Computed values

- PdPtTa2 [Cmmm, orthorhombic]: TM calculated band gap 0.00 eV
- Cs2POF5 [I4mm]: PBEsol mean electron mass 0.54 electron masses
- Mo2Pt3Ag3 [Amm2]: r²SCAN (remark: doubtful) resistivity at 300 K 196.9 μΩ cm
- CuHg2AlSe4 [I-4], on the lattice of CuHg2AlS4: B1WC calculated band gap 1.19 eV
- AgCl4Li3 [I-42m, tetragonal]: SevenNet-0 (machine-learned potential) bulk modulus 24 GPa
- Ag2S2Sr [I41/amd, tetragonal], uniaxial strain ∥ [110]: +2%: PET-OMat-S (machine-learned potential) lowest optical phonon at the zone centre (negative if imaginary) 24.14 cm⁻¹
- CdBiSbF8 [Cm]: DD-RSH-CAM calculated band gap 7.59 eV
- Cu2PbTe3 [Imm2, orthorhombic]: LDA density of states within about 0.2 eV of the Fermi level 0.458 states/eV per atom
- Cu2Pd [P-3m1, trigonal]: PBEsol density of states within about 0.2 eV of the Fermi level 0.408 states/eV per atom, mean Fermi velocity 7.242 10⁵ m/s
- Ca2HgF6 [Immm], +1.2% biaxial strain in the (001) plane: LDA calculated band gap 2.92 eV
- Sr2PdPtSb2 [Pc]: r2SCAN+D3(BJ)-ATM density of states within about 0.4 eV of the Fermi level 0.398 states/eV per atom
- fluorite-type Al2Pt: r²SCAN volume 17.2 Å³ per atom [measured: volume 17.20 Å³/atom (diffraction)]
- MgHgSe2 [C2/m]: HSE06@PBE calculated smallest direct gap 2.060 eV
- SrAlGaB2O7 [R3], +1.5% biaxial strain in the (0001) plane: PBEsol volume 14.5 Å³ per atom
- BaPtSe6 [P-1, triclinic]: PBEsol lowest optical phonon at the zone centre (negative if imaginary) 28.90 cm⁻¹
- SiO2 [C2]: r²SCAN mean electronic relative permittivity 2.132, long-wavelength refractive index (mean over directions) 1.460 [measured: SiO2 (amorphous): electronic permittivity 2.13; SiO2 (amorphous, fused quartz): refractive index 1.46 (visible)]